DFT results

NiAs-type MgS
functional: DFT (PBEsol)
calculated E_gap: 3.34 eV

Ag₂CoSnO₄ (space group C2/m), FM
functional: DFT (PBE)
calculated E_gap: 0.00 eV

GaTaO₄ (space group P2/c), constrained to the InTaO₄ lattice
functional: LAK
calculated E_gap: 3.61 eV
lab value: unstrained GaTaO4 (P2/c): band gap 4.61 eV (powder, diffuse reflectance)

SnGeO₂ (space group P4mm)
functional: GW (G0W0 from PBE)
calculated E_gap: 1.20 eV

La₂MnNiO₆ (space group Fm-3m)
functional: r2SCAN meta-GGA
calculated E_gap: 1.33 eV
lab value: La2MnNiO6 (phase not stated): band gap 1.08 eV (direct)

SnSiS₄ (space group P2)
functional: PBE0
calculated E_gap: 3.36 eV

Na₅H₇Se₄O₁₈ (space group P-1), (010) in-plane biaxial strain of -1.2%
functional: HSE06@PBE
calculated E_gap: 5.64 eV

Ca₃PCl₃ perovskite
functional: PBEsol+D3(BJ)
calculated E_gap: 1.77 eV

Mg₂InVO₆ (space group Cc), (001) in-plane biaxial strain of +2%
functional: WC
calculated E_gap: 1.96 eV

TaNbMo (space group P3m1)
functional: r2SCAN+rVV10
calculated E_gap: 0.00 eV

ScGaAl₂N₄ (space group P3m1)
functional: DFT (PBE)
calculated E_gap: 3.04 eV

YAlN₂ (space group R-3m), constrained to the ScAlN₂ lattice
functional: mBJ
calculated E_gap: 1.18 eV